Simulation summary

1. trigonal K₂Ba₅Mg₄Mn₈As₁₂ (P-3m1): r2SCAN+rVV10 volume 25.7 Å^3/atom
2. rhombohedral Y₂SnSb (R-3m): DFT-r2SCAN volume 30.0 Å^3/atom
3. monoclinic FeCr₂N₃ (C2/m): DFT-r2SCAN volume 9.0 Å^3/atom
4. La2IrTa3O12 (P21): r2SCANh volume 12.9 Å^3/atom
5. Pb4ZrTi3O12 (I4mm): r2SCANh volume 13.3 Å^3/atom
6. tetragonal Zr₂Ga₅Te₂ (I4/mmm): r2SCAN+rVV10 volume 20.4 Å^3/atom
7. orthorhombic Ti₃RuO₈ (Pmmm): DFT-r2SCAN volume 10.5 Å^3/atom
8. orthorhombic Ag (Immm): r2SCAN+rVV10 volume 18.1 Å^3/atom; vs experimental value: Ag (Fm-3m): volume = 17.05 Å³/atom (293 K, diffraction)
9. orthorhombic Ca₂PdO₃ (Immm): DFT-r2SCAN volume 13.1 Å^3/atom
10. monoclinic Cu₂ZnSnTe₂Se₂ (C2): r2SCAN+rVV10 volume 25.4 Å^3/atom
11. tetragonal Li₂ZnGeSe₄ (I-4): r2SCAN+rVV10 volume 23.0 Å^3/atom; vs experimental value: Li2ZnGeSe4 (Pc): volume = 23.15 Å³/atom (296 K, diffraction)
12. rhombohedral Ho₂S₃ (R-3c): DFT-HSE06 volume 24.9 Å^3/atom
13. tetragonal CaSc₂Pt₃ (P4/mmm): DFT-r2SCAN volume 18.8 Å^3/atom
14. hexagonal TlPa₇O₁₉ (P-6c2): DFT-r2SCAN volume 15.5 Å^3/atom
15. monoclinic wolframite ScNbO₄: DFT-HSE06 volume 11.6 Å^3/atom
16. Ge16PF31 (P1): r2SCAN+D4 volume 16.0 Å^3/atom
17. monoclinic Li₂ZnGaAlS₅ (C2): r2SCAN+rVV10 volume 19.5 Å^3/atom
18. NiPdAl2 (Fm-3m): DFT-r2SCAN volume 13.1 Å^3/atom
19. CaPdCu4 (F-43m): DFT-r2SCAN volume 14.4 Å^3/atom
20. monoclinic PbSc₂ZrS₆ (C2/m): r2SCAN+rVV10 volume 24.4 Å^3/atom
21. ZnTaNbO6 (Pbcn): DFT-r2SCAN volume 11.3 Å^3/atom
22. LaAg8Mn7F48 (P1): r2SCAN+U volume 13.2 Å^3/atom
23. trigonal Li₂Ni₄O₅ (P-3m1): r2SCAN+U+rVV10 volume 8.7 Å^3/atom
24. orthorhombic YGa (Cmcm): DFT-r2SCAN volume 23.9 Å^3/atom; vs experimental value: volume = 23.79 Å³/atom (diffraction)